Computed values

- BaAuSn (P6₃/mmc): DFT-r2SCAN crystallographic density D_x 7.81 g/cm^3, crystal binding energy relative to isolated atoms 3.68 eV per atom, density of states at the Fermi level 0.78 per eV per atom
- TlPb₂Te₄ (P3̄m1): r2SCAN+rVV10 magnetization M 0.00 μB per atom
- AgLa₂MnO₆ (P2₁/c): DFT-PBE maximum local moment m_max 2.26 Bohr magnetons, μ_0M 0.18 T, energetic preference for ferromagnetism over the lowest-lying alternative ordering 19 meV per magnetic atom
- VNi2Sb2 (I-42d): r2SCAN+rVV10 heat of formation -0.17 eV per atom
- VCrRh6 (Fm-3m): DFT-r2SCAN crystallographic density D_x 11.08 g/cm^3, ΔE vs. competing phases 13 meV atom⁻¹, crystal binding energy relative to isolated atoms 5.38 eV per atom, density of states at the Fermi level 0.75 per eV per atom
- Li₂CoOSe (Pmma): DFT-r2SCAN heat of formation -1.31 eV per atom
- CaCuP (P6₃/mmc): DFT-PBE heat of formation -0.89 eV per atom
- K2Pt3 (P63/mmc): r2SCAN+rVV10 heat of formation -0.06 eV per atom
- Y3Bi4O8Cl5 (P4mm): r2SCAN+rVV10 effective electron mass m_n* in the direction of lowest mass 0.32 m_e, electron density-of-states effective mass 0.68 m_e, energy of the next band above the CBM at the same k-point, relative to the CBM 1.15 eV, minimum interband spacing to the next-higher band over near-edge electron states 1.14 eV, lowest hole effective mass in any crystal direction 0.82 m_e, hole density-of-states effective mass 2.33 m_e
- ZrS₂ (P4₂/nmc): DFT-HSE06 computed band gap E_g 2.52 eV; vs experiment: ZrS2 (P-3m1): band gap 1.78 eV (single crystal, optical absorption)
- SrH₃BO₄ (Cc): DFT-HSE06 computed minimum vertical gap between the valence and conduction bands 7.16 eV
- W₄IrB₄ (C2/m): DFT-r2SCAN shear modulus G 173 GPa, Young's modulus of elasticity 445 GPa
- AcI₃ (P6₃/m), temperature: 1200: PET-MAD mean linear thermal expansion coefficient from 300 to 1200 K by molecular dynamics with a universal interatomic potential 45.5 ppm/K, thermal expansion anisotropy (max − min over the cell axes) from 300 K to 1200 K in MD with a universal interatomic potential 76.3 ppm/K
- RhSn2 (Cmce): DFT-r2SCAN bulk modulus K 116 GPa
- pyrite-type IrTe₂: DFT-r2SCAN crystallographic density D_x 10.81 g/cm^3, ΔE vs. competing phases 98 meV atom⁻¹, crystal binding energy relative to isolated atoms 4.14 eV per atom, density of states at the Fermi level 0.78 per eV per atom; vs experiment: IrTe2 (P-3m1): density 10.3 g/cm³ (X-ray density)
- NaV2O5 (Pmmn): r2SCAN+U computed minimum vertical gap between the valence and conduction bands 0.91 eV; vs experiment: optical gap 0.9 eV (single crystal, 300 K, ellipsometry)